Computed values

Within HSE03, Cu2IrGa (P4/mmm, no. 123) is found to have a calculated E_g of 0.0 eV.
La4Cu3Ge (Pmm2, no. 25) (biaxially strained by +0.8% in the (001) plane) was studied in r²SCAN, where its calculated E_g equals 0.0 eV.
Ba2GaNbO6 (Fm-3m, no. 225) was studied in r²SCAN, where its ΔH_f equals -2.9 eV per atom.
VTi2SiC4 (P3m1, no. 156) was studied in MACE-MPA-0 (machine-learned potential), where its ΔH_f equals -0.1 eV per atom.
ZrSi (F-43m, no. 216) was studied in HSE (remark: doubtful: it includes the strain energy of another functional's geometry), where its ΔH_f equals 0.4 eV per atom. Measurements on ZrSi (phase not stated) find a formation enthalpy of -35.3 kcal/mol, or -0.765 eV/atom (298 K).
V4ReCu3As4 (I4mm, no. 107) was studied in GGA-PBEsol, where its ΔH_f equals -0.2 eV per atom.
MoO2 (Fm-3m, no. 225) was studied in optB88-vdW, where its maximum spin magnetic moment on a single atom equals 1.851 μB.
Within r²SCAN, B1 ScSe (biaxially strained by +1.5% in the (110) plane) is found to have a cell volume per atom of 21 Å3/atom. When unstrained ScSe (Fm-3m) is measured, the volume is 20.09 Å³/atom (diffraction).
rhombohedral WS2 (uniaxial [11-20] strain of +2.4%) was studied in GFN1-xTB (tight binding) (remark: doubtful: it relaxed to a cell whose proportions differ from the given one's by over 8%), where its cell volume per atom equals 17 Å3/atom. As measured, unstrained WS2 (R3m) has a volume of 17.74 Å³/atom (diffraction).
Within vdW-DF-cx, LaCo2In2B (P4/mmm) is found to have a total magnetic moment per atom of 0.2 μB per atom.
LaRuGe (P6_3/mmc, no. 194) was studied in GGA-PBEsol, where its ΔH_f equals -0.5 eV per atom.
TiF (R-3m, no. 166) (biaxially strained by +2% in the (0001) plane) was studied in r2SCAN+D3(BJ) (remark: doubtful: the average over energy may be far from the value at the Fermi level itself, and can even change the other way), where its density of states within about 0.2 eV of the Fermi energy equals 0.392 states/eV per atom and its mean carrier speed at the Fermi energy equals 1.146 10⁵ m/s.
Within r²SCAN, Sr2InBiO6 (C2/m) is found to have an average In-site bond length (4 nearest neighbors) of 2.148 Å.
BaZrAs2O8 (C2/m, no. 12) (in the BaTiAs2O8 lattice) was studied in HSE12+SOC, where its calculated minimum vertical band gap equals 6.513 eV.
Within HSE, Sc3PdO (I4/mcm, no. 140) is found to have a density of states within about 0.2 eV of the Fermi energy of 0.579 states/eV per atom.
Within HSE, PdAu2InSb (P3m1, no. 156) is found to have a lowest optical phonon frequency at Γ (imaginary shown as negative) of 44.98 cm-1.
Within HSE, B2 TiRh (Pm-3m, no. 221) is found to have a cell volume per atom of 15 Å3/atom. Experiment gives TiRh (P4/mmm) a volume of 14.60 Å³/atom (diffraction).
NiB (Cmcm) (+4.5% shear strain between [010] and [100]) was studied in MACE-MPA-0 (machine-learned potential), where its lowest optical phonon frequency at Γ (imaginary shown as negative) equals 197.4 cm-1.
ordered Mg0.5Zn1.5Pt (Cmmm, no. 65) was studied in HSE, where its density of states within about 0.4 eV of the Fermi energy equals 0.263 states/eV per atom.
AlBN2 (P-4m2, no. 115) (biaxially strained by +1% in the (001) plane) was studied in GGA-PBEsol, where its lowest optical phonon frequency at Γ (imaginary shown as negative) equals 235.4 cm-1, its average lattice thermal conductivity at 300 K equals 113.4 W/(m K), its phonon thermal conductivity κ_ph in the plane normal to c at 300 K equals 130.9 W/(m K), its c-axis κ_lat at 300 K equals 78.49 W/(m K) and its Tr(κ_L)/3 at 300 K with zero isotopic mass variance equals 116.4 W/(m K).
α-AgGaO2 (+1.5% shear deformation between [11-20] and [0001]) was studied in mTASK, where its calculated minimum vertical band gap equals 2.937 eV. In the lab, unstrained AgGaO2 (β, cristobalite structure, Pna21) shows a band gap of 2.18 eV.
BaSrSnO4 (Cmcm) was studied in LAK (remark: doubtful: it includes the strain energy of another functional's geometry), where its ΔH_f equals -2.7 eV per atom.
Within LDA, Al2NP (P-4m2, no. 115) (uniaxial [100] strain of -1.6%) is found to have an energy difference ΔE with respect to the unstrained lattice of 1.462 meV/atom, a uniaxial normal stress (compression negative) of -1.987 GPa, an orientationally averaged unscreened plasma frequency of 1.918 eV and a ρ_0λ averaged over transport directions of 62.44 10⁻¹⁶ Ω m².
SnHg3S4 (P-43m) was studied in GGA-PBEsol (remark: doubtful), where its ε_s equals 19.
Within r²SCAN, BeCdGeS2O2 (C2) is found to have a ΔH_f of -1.3 eV per atom.
PdNi2Al (P4/mmm, no. 123) (under 2.5 GPa pressure) was studied in r²SCAN, where its lattice parameter a equals 3.606 Å, its lattice parameter c equals 3.707 Å, its theoretical density equals 8.638 g/cm^3, its average nearest-neighbor distance equals 2.550 Å, its shortest center-to-vertex distance in the Pd coordination polyhedron equals 2.550 Å and its maximum first-shell bond length around palladium equals 2.586 Å.
Within GGA-PBEsol, In4Ga2As3Sb3 (P3m1, no. 156) ([1-100] axis strained by +1%, remaining dimensions unchanged) is found to have an energy difference ΔE with respect to the unstrained lattice of 0.768 meV/atom and a uniaxial normal stress (compression negative) of 0.828 GPa.
RbPbH2 (C2, no. 5) was studied in N12-SX, where its calculated E_g equals 2.0 eV.
CaS3 (Aea2) was studied in vdW-DF2, where its cell volume per atom equals 24 Å3/atom.
Within PET-OMat-S (machine-learned potential), CaLa2Ir (R-3m) is found to have a cell volume per atom of 38 Å3/atom.
Within GGA-PBEsol, NaLa2TaS4O2 (P1, no. 1) is found to have an ε_s of 27.
RhNi2Mg3 (P4/mmm) was studied in GGA-PBEsol, where its cell volume per atom equals 14 Å3/atom.